formula; space group; case; method; remark; result; experiment
CdZn7S6Te2; Cm, monoclinic; -; r2SCAN meta-GGA; -; "lattice constant a 13.72 Å; lattice constant b 7.985 Å; lattice constant c 6.531 Å"; -
MgTaRuIr; F-43m, cubic; -; r2SCAN meta-GGA; -; "lattice constant a 6.234 Å; density 13.66 g/cm³; mean distance to the nearest neighbour 2.700 Å; shortest distance between two atoms 2.700 Å"; -
Ir2Cu3Al5; C2/m, monoclinic; -; r2SCAN meta-GGA; -; "lattice constant a 11.93 Å; lattice constant b 4.108 Å; lattice constant c 7.020 Å; density 8.258 g/cm³; mean distance to the nearest neighbour 2.490 Å; β of the conventional cell 123.9 °"; -
ScZr3Zn8; P3m1, trigonal; -; r2SCAN meta-GGA; -; "lattice constant a 5.229 Å; lattice constant c 8.349 Å"; -
TiMoReS6; Cm, monoclinic; -; r²SCAN+D3(BJ); -; "lattice constant a 15.27 Å; lattice constant b 3.188 Å; lattice constant c 7.088 Å; density 5.384 g/cm³; mean distance to the nearest neighbour 2.385 Å; β of the conventional cell 111.0 °"; -
WMoS2Se2; Pmm2, orthorhombic; -; r²SCAN+rVV10; -; "lattice constant a 3.235 Å; lattice constant b 12.79 Å; lattice constant c 5.604 Å"; -
BaMnGa2Ge; P2/m, monoclinic; -; r2SCAN meta-GGA; -; "lattice constant a 4.636 Å; lattice constant b 4.739 Å; lattice constant c 4.737 Å"; -
Ba2WO5; Pnma, orthorhombic; Sn-on-W substitution, sublattice concentration 1/4; r2SCAN meta-GGA; -; "lattice constant a 7.479 Å; lattice constant b 5.752 Å; lattice constant c 11.57 Å; mean distance from the doped site to its 6 nearest neighbours 2.060 Å; change in volume per atom 1.421 %"; -
Hg3As2Cl2; P-1, triclinic; -; HSE06+D3; doubtful: two programs disagree under rev-vdW-DF2; lattice constant a 4.444 Å; -
ZnMoO4; -; Cd substituting for Zn in a sheet, 1 in 6; r2SCAN meta-GGA; -; "lattice constant a 4.783 Å; lattice constant b 4.877 Å; height between the outermost atoms 4.578 Å; mean distance from the doped site to its 4 nearest neighbours 2.159 Å; change in area per atom 1.823 %"; -
AgSbSe3; C2/m, monoclinic; -; r2SCAN meta-GGA; -; "lattice constant a 14.83 Å; lattice constant b 3.943 Å; lattice constant c 10.09 Å; density 5.635 g/cm³; mean distance to the nearest neighbour 2.622 Å; β of the conventional cell 111.4 °"; -
Cs2PbCl6; P-3m1; -; HSE06 hybrid DFT; -; "lattice constant a 7.449 Å; lattice constant c 6.361 Å; density 3.725 g/cm³; mean distance to the nearest neighbour 2.799 Å; shortest distance between two atoms 2.533 Å"; -
Ru2GaB; C2/c, monoclinic; Pt-on-Ru substitution, sublattice concentration 1/12; r2SCAN meta-GGA; -; "lattice constant a 2.960 Å; lattice constant b 10.91 Å; lattice constant c 5.896 Å; mean distance from the doped site to its 3 nearest neighbours 2.271 Å; change in volume per atom 0.803 %"; -
phi-AgIn2; I4/mcm, tetragonal; Nb-on-In substitution, sublattice concentration 1/16; r2SCAN meta-GGA; -; "lattice constant a 6.860 Å; lattice constant c 5.629 Å; mean distance from the doped site to its 15 nearest neighbours 3.283 Å; change in volume per atom -1.952 %"; -
In3Ga4AlN8; P3m1, trigonal; -; r2SCAN meta-GGA; -; "lattice constant a 3.306 Å; lattice constant c 21.69 Å"; -
Rb3As2; C2/c, monoclinic; -; r2SCAN meta-GGA; -; "lattice constant a 9.074 Å; lattice constant b 9.286 Å; lattice constant c 9.119 Å"; -
AuIn3SnSb; Pmm2; Bi substituting for Sn, 1 in 4; r2SCAN meta-GGA; doubtful; lattice constant a 4.625 Å; -
Al4Zr2C5; C2/m; -; r2SCAN meta-GGA; -; "lattice constant a 5.790 Å; lattice constant b 3.343 Å; lattice constant c 13.81 Å"; -
MgCrGaS4; Imma, orthorhombic; -; r2SCAN meta-GGA; -; "lattice constant a 7.220 Å; lattice constant b 7.232 Å; lattice constant c 10.28 Å"; -
Sc2Pt8As; P4/mmm, tetragonal; -; r2SCAN meta-GGA; -; "lattice constant a 3.982 Å; lattice constant c 11.13 Å"; -
La3Cu; Pnma; -; r2SCAN meta-GGA; -; "lattice constant a 7.151 Å; lattice constant b 10.47 Å; lattice constant c 6.729 Å"; -
NbRu2Al; Fm-3m; Mn substituting for Al, 1 in 8; r2SCAN meta-GGA; -; "lattice constant a 6.159 Å; mean distance from the doped site to its 8 nearest neighbours 2.686 Å; change in volume per atom 0.230 %"; -
Ti3TaC; C2/m, monoclinic; Si-on-C substitution, sublattice concentration 1/6; r2SCAN meta-GGA; -; "lattice constant a 9.808 Å; lattice constant b 4.385 Å; lattice constant c 7.954 Å; mean distance from the doped site to its 6 nearest neighbours 2.392 Å; change in volume per atom 2.689 %"; -
cubic strontium titanium trioxide; Pm-3m, cubic; Au-on-Ti substitution, doped with 25% gold; r2SCAN meta-GGA; -; lattice constant a 3.951 Å; -
Ra2LaMoO6; I4/mmm, tetragonal; -; r2SCAN meta-GGA; -; "lattice constant a 6.147 Å; lattice constant c 8.692 Å"; -
La8PtGe5; I-4; -; r2SCAN meta-GGA; -; "lattice constant a 9.259 Å; lattice constant c 9.548 Å"; -
PrC3O6H3; R3m, rhombohedral; -; DFT (PBEsol); -; "lattice constant a 10.59 Å; lattice constant c 4.046 Å"; a = 10.634, c = 4.081 Å (296 K, diffraction)
Mo2C (molybdenum hemicarbide); P-31m, trigonal; -; r2SCAN meta-GGA; -; "lattice constant a 5.217 Å; lattice constant c 4.751 Å; density 9.073 g/cm³; mean distance to the nearest neighbour 2.103 Å; shortest distance between two atoms 2.100 Å"; Mo2C (phase not stated): density 9.18 g/cm³ (directly measured density)
Fe2AlB2; P4/mbm; Cd substituting for Al, 1 in 6; r2SCAN meta-GGA; -; "lattice constant a 5.597 Å; lattice constant c 2.867 Å; mean distance from the doped site to its 14 nearest neighbours 2.553 Å; change in volume per atom 2.105 %"; -
ZrMoS4; P-3m1, trigonal; Br-on-S substitution (site 4 of 4), sublattice concentration 1/32; r²SCAN+rVV10; -; "lattice constant a 3.377 Å; lattice constant c 24.75 Å; mean distance from the doped site to its 3 nearest neighbours 2.641 Å; change in volume per atom 0.658 %"; -
Co7Ni2; P-31m, trigonal; -; r2SCAN meta-GGA; -; "lattice constant a 4.276 Å; lattice constant c 6.067 Å"; -
In2GaP3; P-4m2; -; r2SCAN meta-GGA; -; "lattice constant a 4.059 Å; lattice constant c 17.36 Å; density 4.555 g/cm³; mean distance to the nearest neighbour 2.471 Å; mean distance from P to its 4 nearest neighbours 2.494 Å"; -